Calculated properties

| crystal | space group | system | theory | result | experiment |
|---|---|---|---|---|---|
| tetragonal NiAgCu2 | I4/mmm, no. 139 | neutral H_i center, 32-atom simulation cell | LDA | DOS within ~0.4 eV of EF 0.567 states/eV per atom | - |
| CaBSi | P-6m2 | C substituting for B, 25% C | r²SCAN | DOS within ~0.4 eV of EF 0.312 states/eV per atom | - |
| tetragonal Au2In2BiSb | P-4m2, no. 115 | Sn_In center (site 1 of 2), 12.5% Sn substitution | vdW-DF3-opt2 | DOS within ~0.4 eV of EF 0.422 states/eV per atom | - |
| FeGe2 | I4/mcm | - | HSE | DOS within ~0.4 eV of EF 0.216 states/eV per atom; spin polarization around the Fermi energy 25.54 %; maximum spin magnetic moment on a single atom 2.418 Bohr magnetons | ordered moment 1.2 μB (tetragonal Al2Cu type, for Fe) |
| tetragonal titanium trialuminide | I4/mmm, no. 139 | Nb_Al center (site 3 of 5), 8.33% Nb substitution | HSE | DOS within ~0.4 eV of EF 0.289 states/eV per atom | - |
| orthorhombic CaPdPtGe2 | Cmme, no. 67 | As_Ge center (5-fold site), substitution level 1/12 | r²SCAN | DOS within ~0.4 eV of EF 0.440 states/eV per atom | - |
| monoclinic TiTa2VSi8 | C2, no. 5 | - | MGGAC | DOS within ~0.4 eV of EF 0.410 states/eV per atom | - |
| monoclinic TiSn3SAsSe6 | Pm, no. 6 | middle pair | r2SCAN+D3(BJ) | DOS within ~0.4 eV of EF 0.241 states/eV per atom | - |